Zr$_3$PdNiCuAl$_3$ (P$\bar{6}$, #174), +0.75% biaxial strain in the (11-20) plane; EAM (force field); atomic volume 17.3 Å³ per atom
AgCuBi (I4/mmm); PET-MAD-S 1.6 (machine-learned potential); atomic volume 20.1 Å³ per atom
HfPdNiAl (F$\bar{4}$3m, #216); hybrid DFT (HSE06); atomic volume 15.2 Å³ per atom
MgScRhPt (P$\bar{4}$2m, #111); SG4; atomic volume 15.8 Å³ per atom
In$_8$Al$_2$P$_8$BiSb (Pm, #6); PET-MAD-S 1.6 (machine-learned potential); atomic volume 26.6 Å³ per atom
Sc$_3$IrZn$_2$ (I4/mmm, #139), +1% biaxial strain in the (001) plane; DFT (r2SCAN); atomic volume 17.9 Å³ per atom
ZrSi2O6 (C222), at 5 GPa; DFT-PBEsol; atomic volume 16.3 Å³ per atom
LaAgSeSO$_8$ (P3m1, #156), -2.4% biaxial strain in the (0001) plane; DFT-PBEsol; atomic volume 15.2 Å³ per atom
HfVSe4 (P21/m), no spin; rev-vdW-DF2; atomic volume 22.2 Å³ per atom
AgGaTe$_2$ (I$\bar{4}$2d, #122); DFT-PBEsol; atomic volume 29.8 Å³ per atom; vs lab value: volume = 29.51 Å³/atom (diffraction)
Ti$_4$PbSiC$_2$ (P$\bar{6}$m2, #187); DFT (r2SCAN); atomic volume 14.2 Å³ per atom
ordered Ga$_{0.75}$Al$_{0.25}$As (Cm, #8); DFT-PBEsol; atomic volume 22.8 Å³ per atom
Cd$_3$SbCl$_3$ (Pm$\bar{3}$m, #221); SCAN; atomic volume 25.8 Å³ per atom
La$_3$LuBiSb$_3$ (Amm2, #38); DFT-PBEsol; atomic volume 32.3 Å³ per atom
CoNi$_2$Ga (P4/mmm, #123), -1% biaxial strain in the (001) plane; AM05; atomic volume 10.9 Å³ per atom
CsO$_2$Cl (Cmcm, #63), -1.5% biaxial strain in the (100) plane; PET-OMat-S (machine-learned potential); atomic volume 24.4 Å³ per atom
Ag2Te2O7 (Imma), +1.5% biaxial strain in the (001) plane; DFT (r2SCAN); atomic volume 13.0 Å³ per atom
BaAuGa (Pnma, #62); SevenNet-l3i5 (machine-learned potential) (remark: doubtful: it relaxed to a cell whose proportions differ from the given one's by over 8%); atomic volume 27.5 Å³ per atom
Ni4Sn3Bi (Cm); SevenNet-0 (machine-learned potential); atomic volume 17.9 Å³ per atom
Cu$_2$MnSnS$_4$ (Fmm2, #42); SevenNet-0+D3(BJ) (machine-learned potential); atomic volume 19.7 Å³ per atom
InS (P6$_3$/mmc, #194), at 8 GPa; rev-vdW-DF2; atomic volume 22.8 Å³ per atom; vs lab value: InS (Pnnm) at ambient pressure: volume = 23.29 Å³/atom (diffraction)
CrRu$_2$MgZn (Pmmn, #59); DFT-PBEsol; atomic volume 13.8 Å³ per atom
Cs2U2O7 (C2/m); DFT-PBEsol; atomic volume 19.5 Å³ per atom
MgZn$_5$S$_4$Se$_2$ (P3m1, #156), at 2 GPa; DFT-PBEsol; atomic volume 20.2 Å³ per atom